Simulation summary

When ordered Hf0.5Zr0.5Ta2MoC3 (Pm, no. 6) ((010) plane strained biaxially by +1.5%) is calculated with hybrid DFT (HSE06), the cell volume per atom is 12.6 Å³ per atom.
When AgCo3Mo3 (R3m, no. 160) (pressurized to 8 GPa) is calculated with MACE-MPA-0 (machine-learned potential), the cell volume per atom is 13.6 Å³ per atom.
When lanthanum cobaltite (Imma, no. 74) is calculated with DFT (PBEsol), the cell volume per atom is 10.8 Å³ per atom. In the lab, LaCoO3 (Pm-3m) shows a volume of 11.15 Å³/atom (diffraction).
When PtHf2Se3Te3 (Cm, no. 8) (uniaxial [100] strain of +0.8%) is calculated with HSE06+D3, the cell volume per atom is 26.7 Å³ per atom.
When NiAs-type titanium monotelluride (P63/mmc, no. 194) is calculated with PET-OMat-S (machine-learned potential), the cell volume per atom is 21.4 Å³ per atom. In the lab, TiTe (P63/mmc) shows a volume of 20.34 Å³/atom (diffraction).
We ran PET-OMat-S (machine-learned potential) on Mg6Cr (Fm-3m, no. 225) (remark: not the ground state) and found that its cell volume per atom is 22.7 Å³ per atom.
We ran rev-vdW-DF2 on Ni3GeTe2 (P63/mmc) and found that its cell volume per atom is 18.2 Å³ per atom.
We ran DFT (PBEsol) on CrMo2NbN4 (P3m1, no. 156) (P3m1 ordering, 4% unlike pairs) and found that its cell volume per atom is 9.5 Å³ per atom.
We ran DFT (PBEsol) on CsCNS (Pbcm, no. 57) and found that its cell volume per atom is 25.8 Å³ per atom. In the lab, CsCNS (Pnma) shows a volume of 26.31 Å³/atom (diffraction).
When ZnSiSbAs (I212121) is calculated with vdW-DF3-opt2, the cell volume per atom is 24.6 Å³ per atom.
When Ni4Co (I4/m, no. 87) is calculated with DFT (PBEsol), the cell volume per atom is 10.4 Å³ per atom.
When AlAg6Co (P4/mmm, no. 123) ((001) plane strained biaxially by +0.75%) is calculated with MACE-MPA-0 (machine-learned potential), the cell volume per atom is 16.8 Å³ per atom.